At the r2SCAN+rVV10 level, AlB$_{3}$O$_{6}$ in C2/m shows a volume per atom of 10.8 Å3/atom. At the r2SCAN+U level, CoTiTaO6 in P42nm shows a volume per atom of 10.3 Å3/atom. According to DFT-r2SCAN, the titanium molybdenum nitride Ti$_{4}$MoN$_{5}$ in I4/mmm has a volume per atom of 9.6 Å3/atom. According to DFT-r2SCAN, the barium tantalum phosphide Ba$_{2}$TaP$_{3}$ in Pnma has a volume per atom of 29.9 Å3/atom. At the r2SCAN+U level, the lanthanum nickel oxide LaNiO$_{3}$ in R$\bar{3}$c shows a volume per atom of 11.4 Å3/atom. In experiments on it, the volume is 11.25 Å³/atom (diffraction). At the DFT-r2SCAN level, GeS$_{2}$ in P4$_{2}$/nmc shows a volume per atom of 23.2 Å3/atom. As measured, GeS2 (I-42d) has a volume of 22.88 Å³/atom (diffraction). At the r2SCAN+rVV10 level, PdSnIrSbS2 in Pca21 shows a volume per atom of 18.9 Å3/atom. According to DFT-r2SCAN, BP in P6$_{3}$mc has a volume per atom of 11.7 Å3/atom. In experiments on BP (F-43m), the volume is 11.68 Å³/atom (diffraction). According to r2SCAN+rVV10, the magnesium tin telluride MgSnTe$_{2}$ in P$\bar{3}$m1 has a volume per atom of 29.4 Å3/atom. According to DFT-r2SCAN, intermetallic Sc$_{2}$AuGa in Fm$\bar{3}$m has a volume per atom of 19.2 Å3/atom. According to DFT-PBEsol, LiZrNbN3 in Cmcm has a volume per atom of 10.6 Å3/atom. At the DFT-r2SCAN level, GeSi$_{2}$P$_{3}$ in P4/m shows a volume per atom of 26.0 Å3/atom. According to DFT-r2SCAN, KScS2 in R-3m has a volume per atom of 23.0 Å3/atom. When KScS2 (R-3m) is measured, the volume is 22.76 Å³/atom (292 K, diffraction). At the DFT-r2SCAN level, LiWMoAl2B2 in Cmcm shows a volume per atom of 12.1 Å3/atom. At the DFT-r2SCAN level, Fe28Ga5Te8 in P4/m shows a volume per atom of 17.9 Å3/atom. At the DFT-r2SCAN level, intermetallic Sr$_{3}$Pd$_{15}$Bi$_{2}$ in P4/mmm shows a volume per atom of 18.0 Å3/atom. According to DFT-r2SCAN, the calcium bismuth oxide Ca$_{2}$Bi$_{2}$O$_{7}$ in Fd$\bar{3}$m has a volume per atom of 14.2 Å3/atom. At the DFT-r2SCAN level, Zn2ZrON2 in P63mc shows a volume per atom of 13.0 Å3/atom. According to DFT-r2SCAN, the nickel cobalt oxide Ni$_{3}$CoO$_{6}$ in Ia$\bar{3}$ has a volume per atom of 9.1 Å3/atom. According to r2SCAN+rVV10, Sb$_{2}$Te$_{3}$ in P2$_{1}$/c has a volume per atom of 33.8 Å3/atom. Measurements on Sb2Te3 (R-3m) find a volume of 31.24 Å³/atom (diffraction). At the DFT-r2SCAN level, SrCa3CdO5 in Cm shows a volume per atom of 14.3 Å3/atom. At the DFT-r2SCAN level, FeRhPt4 in P2/m shows a volume per atom of 14.7 Å3/atom. According to DFT-r2SCAN, Ta3Fe4AlSb2 in Imm2 has a volume per atom of 15.4 Å3/atom. At the r2SCAN+U level, KCo2O4 in Pmmn shows a volume per atom of 12.3 Å3/atom. At the DFT-r2SCAN level, intermetallic Ni$_{5}$Pt$_{6}$ in R$\bar{3}$m shows a volume per atom of 13.6 Å3/atom. According to DFT-r2SCAN, the calcium rhenium oxide Ca$_{9}$Re$_{10}$O$_{40}$ in I$\bar{4}$ has a volume per atom of 13.3 Å3/atom. According to DFT-r2SCAN, the tantalum indium carbide Ta$_{4}$InC$_{3}$ in P6$_{3}$/mmc has a volume per atom of 13.3 Å3/atom. According to DFT-r2SCAN, intermetallic LiRhPd$_{3}$Zn$_{3}$ in R$\bar{3}$m has a volume per atom of 13.5 Å3/atom. According to DFT-r2SCAN, Li2VS2 in P-3m1 has a volume per atom of 15.3 Å3/atom. According to DFT-r2SCAN, Zr6In2N in Fm-3m has a volume per atom of 20.3 Å3/atom. At the DFT-r2SCAN level, intermetallic IrCu$_{2}$Be$_{15}$ in Imm2 shows a volume per atom of 8.6 Å3/atom. At the DFT-r2SCAN level, KBa2Pt8 in P3m1 shows a volume per atom of 20.1 Å3/atom.